Calculated properties

ZrGeO₄ (space group Cmmm), external pressure of 1.5 GPa by GLLB-SC -> computed bandgap 3.71 eV
Ti₂CSn MAX phase by GGA-PBE -> formation energy from the elements -0.76 eV atom⁻¹
ordered W₀.₅Mo₀.₅O₃, two-dimensional crystal, both in-plane lattice constants changed by -2% by LDA (remark: doubtful) -> electron affinity 8.83 eV
CdCoO₂ (space group R-3m), -3.6% biaxial strain parallel to (11-20) by GGA-PBEsol -> electronic DOS in a window of about ±0.2 eV centered on the Fermi energy 0.783 states/eV per atom, mean Fermi velocity ⟨v_F⟩ 0.977 10⁵ m/s, degree of spin polarisation around E_F -95.94 %, max. atomic spin moment m_s 2.431 μ_B, E(ε) − E(0) 8.230 meV atom⁻¹, average of the two in-plane principal stresses (tension taken as positive) -4.051 GPa
B1 GeC, +1.5% biaxial strain parallel to (001) by LAK -> cell volume per atom 10.5 Å³ per atom
CsMnCl3 (space group R-3m), -3% uniaxial strain along [1-100] by GGA-PBEsol (remark: not the ground state) -> cell parameter a 7.063 Å, unit cell dimension c 27.09 Å, density ρ 3.683 g/cm3, ⟨d_NN⟩ 2.698 Å, minimum first-shell distance around Mn 2.466 Å, maximum first-shell Mn–neighbour separation r_max 2.526 Å; vs measured: unstrained CsMnCl3 (CsMnCl3 I (rhombohedral, 9-layer), R-3m): density 3.49 g/cm³ (X-ray density); unstrained CsMnCl3 (CsMnCl3-I, rhombohedral, R-3m): a = 7.288, c = 27.44 Å
Mg6AuCu (space group P4/mmm) by PET-OMat-S (machine-learned potential) -> elastic stiffness c44 37.19 GPa
YAlPAs (space group R3m) by SCAN -> hole conductivity effective mass (directional harmonic mean) 0.407 m₀
MgSiAs2 (space group P3m1) by AM05 -> lowest optical phonon frequency at Γ (imaginary shown as negative) 50.85 cm-1
Cd2Re2O7 (space group Fd-3m) by GGA-PBEsol -> cell volume per atom 12.3 Å³ per atom; vs measured: volume 12.13 Å³/atom (diffraction)
ordered HgS₀.₅Se₀.₅ (space group Pmc2₁) by revPBE (remark: doubtful: it includes the strain energy of another functional's geometry) -> E − E(Cm ordering) -2.019 meV atom⁻¹
ordered VTe₁.₅S₀.₅, two-dimensional crystal by PW91 -> electronic DOS in a window of about ±0.2 eV centered on the Fermi energy 0.427 states/eV per atom, degree of spin polarisation around E_F -19.59 %, max. atomic spin moment m_s 0.827 μ_B